First-principles data

Crystal & Space group & System & Theory & Remark & Result & experiment \\
\hline
Ba$_{2}$NaO$_{6}$Ru & - & (110)-oriented film, around 12 angstroms thick, outermost oxygen swapped out for sulfur & DFT (r2SCAN) & - & work function φ 5.05 eV & - \\
rhombohedral Ag$_{3}$Al$_{3}$Cu$_{2}$ & R3m, #160 & (11$\bar{2}$0) surface, d$_{slab}$ = 4.2 Å & hybrid DFT (HSE06) & - & work function φ 4.29 eV & - \\
trigonal NiRhRu$_{4}$ & P3m1, #156 & - & DFT (r2SCAN) & - & density of states within about 0.2 eV of the Fermi energy 0.986 states/eV per atom & - \\
Hf6C5O & C2/m & (010) surface, 9.8 Å film & SevenNet-0 (machine-learned potential) & - & surface energy γ 3.33 J/m2 & - \\
V3Rh2Pt & P4/mmm & (110) surface, 3.8 Å film & HSEsol & - & work function φ 4.71 eV & - \\
monoclinic FLaO$_{3}$Se & P2$_{1}$/m, #11 & - & SevenNet-l3i5+D3(BJ) (machine-learned potential) & - & Hill shear modulus 14.27 GPa; isotropic Young's modulus in the Voigt–Reuss–Hill (VRH) scheme 38.16 GPa; Poisson's ratio (Voigt–Reuss–Hill average) 0.337; longitudinal sound velocity v$_{l}$ (polycrystalline) 3.764 km/s; aggregate shear-wave velocity V$_{S}$ 1.865 km/s; Debye temperature from elastic wave velocities 232.7 K & - \\
GeO2 & Pna21 & (010) surface, 14.3 Å film & hybrid DFT (HSE06) & - & calculated energy gap 4.05 eV & bulk GeO2 (rutile, P42/mnm): band gap 4.6 eV (single crystal, spectroscopic ellipsometry) \\
tetragonal ordered Rb$_{2}$S$_{0.5}$Se$_{0.5}$ & P4/mmm, #123 & - & DFT (r2SCAN) & doubtful & hole effective mass (harmonic mean over directions) 2.898 mₑ & - \\
Ba4Au3 & - & (10-11) film, about 9 Å thick, with Ca for the outermost Ba & BLYP & - & calculated energy gap 0.00 eV & - \\
wurtz-stannite Cu$_{2}$HgSe$_{4}$Si & - & germanium substitutional on silicon, 1 of 4 replaced & GAM & - & substitution energy E$_{sub}$ 0.22 eV & - \\
orthorhombic Ag$_{3}$Au$_{5}$Ti$_{6}$ & Amm2, #38 & - & MACE-MPA-0 (machine-learned potential) & - & E$_{form}$ -0.26 eV atom⁻¹ & - \\
AgIn2PTe2 & I-4m2 & - & PET-OMAD-S (machine-learned potential) & - & Hill shear modulus 19.05 GPa; isotropic Young's modulus in the Voigt–Reuss–Hill (VRH) scheme 50.72 GPa; Poisson's ratio (Voigt–Reuss–Hill average) 0.332; longitudinal sound velocity v$_{l}$ (polycrystalline) 3.643 km/s; aggregate shear-wave velocity V$_{S}$ 1.829 km/s; Debye temperature from elastic wave velocities 195.9 K & - \\
monoclinic O$_{5}$PdTe$_{2}$ & C2/c, #15 & niobium substitutional on tellurium, 1 of 8 replaced & DFT (r2SCAN) & - & substitution energy E$_{sub}$ -4.50 eV & - \\
rhombohedral S$_{2}$Sb$_{2}$Te & R3m, #160 & bismuth substitutional on antimony (next to 3 S and 3 Te), 1 of 14 replaced & DFT (LDA) & doubtful: the cells may differ in a second way, such as a distortion that only some of them made, so their differences needn't come from the stated change & calculated largest energy gap near the Fermi level 0.643 eV; calculated electronic gap between occupied and empty levels 0.643 eV & - \\
triclinic Mo$_{2}$Ta$_{3}$W$_{2}$ & P$\bar{1}$, #2 & - & hybrid DFT (HSE06) & - & calculated energy gap 0.00 eV & - \\
rhombohedral C$_{5}$Hf$_{4}$Nb & R$\bar{3}$m, #166 & boron substitutional on carbon (site 3 of 3), 1 of 20 replaced & r2SCAN+D3(BJ) & - & density of states within about 0.4 eV of the Fermi energy 0.189 states/eV per atom & - \\
S$_{3}$Sc$_{2}$ & - & selenium substitutional on sulfur (3-fold site) in a sheet, 1 of 21 replaced & hybrid DFT (HSE06) & - & valence band maximum below the vacuum level 7.72 eV & - \\
orthorhombic Co$_{2}$InY & Pmma, #51 & (001) surface, d$_{slab}$ = 21.2 Å & DFT-PBEsol & - & net magnetization 0.51 μ_B/atom & - \\
tetragonal AgAlCu$_{2}$ & P4mm, #99 & - & HISS & - & density of states within about 0.4 eV of the Fermi energy 0.197 states/eV per atom & - \\
AlGeO3 & P-31m & (11-20) surface, 4.8 Å film & PET-OMat-S+D3(BJ) (machine-learned potential) & - & surface energy γ 1.59 J/m2 & - \\
tetragonal Ba$_{2}$BiCa$_{2}$OP & I4mm, #107 & neutral phosphorus vacancy, 35 atoms per supercell, pure elements as reference & PET-OMat-S (machine-learned potential) & - & formation enthalpy 3.48 eV & - \\
monoclinic Cu$_{7}$FeIn$_{2}$Mg$_{2}$ & Pm, #6 & two widely spaced dopants & HSE12s & doubtful: it includes the strain energy of another functional's geometry & binding energy E$_{b}$ of the defect pair (negative for attraction) -0.029 eV & - \\
rhombohedral MgN$_{2}$V & R$\bar{3}$m, #166 & (10$\bar{1}$0) surface, d$_{slab}$ = 4.2 Å & DFT-PBEsol & - & surface energy γ 3.21 J/m2 & - \\
rhombohedral BeHgS$_{4}$Zn$_{2}$ & R3m, #160 & (11$\bar{2}$0) surface, d$_{slab}$ = 7.5 Å & DFT (r2SCAN) & - & calculated energy gap 2.27 eV & - \\
rhombohedral Au$_{4}$MgYZn$_{2}$ & R$\bar{3}$m, #166 & (11$\bar{2}$0) surface, d$_{slab}$ = 6.7 Å & DFT (r2SCAN) & - & surface energy γ 1.03 J/m2 & - \\
orthorhombic Ge$_{6}$NbTi$_{2}$ & C222, #21 & (001) surface, d$_{slab}$ = 6.7 Å & hybrid DFT (HSE06) & doubtful: it includes the strain energy of another functional's geometry & surface energy γ 1.82 J/m2 & - \\
tetragonal MgScZr & I4mm, #107 & - & PET-OMat-S (machine-learned potential) & - & volume 23.4 Å3/atom & - \\
TaRuCoZn & F-43m & (110) surface, 4.2 Å film & DFT (r2SCAN) & - & work function φ 4.73 eV & - \\
ZrIr2In & I4/mmm & Sn substituting for In, 1 in 8 & DFT-PBEsol & - & substitution energy E$_{sub}$ -0.19 eV & - \\
Fe3Si & Fm-3m & Cr substituting for Si, 1 in 8 & DFT (r2SCAN) & doubtful & density of states within about 0.4 eV of the Fermi energy 0.742 states/eV per atom; spin polarisation in the vicinity of the Fermi level -41.94 %; net spin magnetisation per cell 51.24 μB; largest local magnetic moment (spin contribution) 2.720 μB & - \\
Zn5SeTe4 & I-4m2 & - & Stillinger-Weber (force field) & without LO-TO splitting & highest-frequency Γ mode without LO–TO splitting 304 cm⁻¹ & - \\
hexagonal MoN & P6$_{3}$/mmc, #194 & lutetium substitutional on molybdenum (site 1 of 2), 1 of 16 replaced & SCAN & - & density of states within about 0.4 eV of the Fermi energy 0.379 states/eV per atom & - \\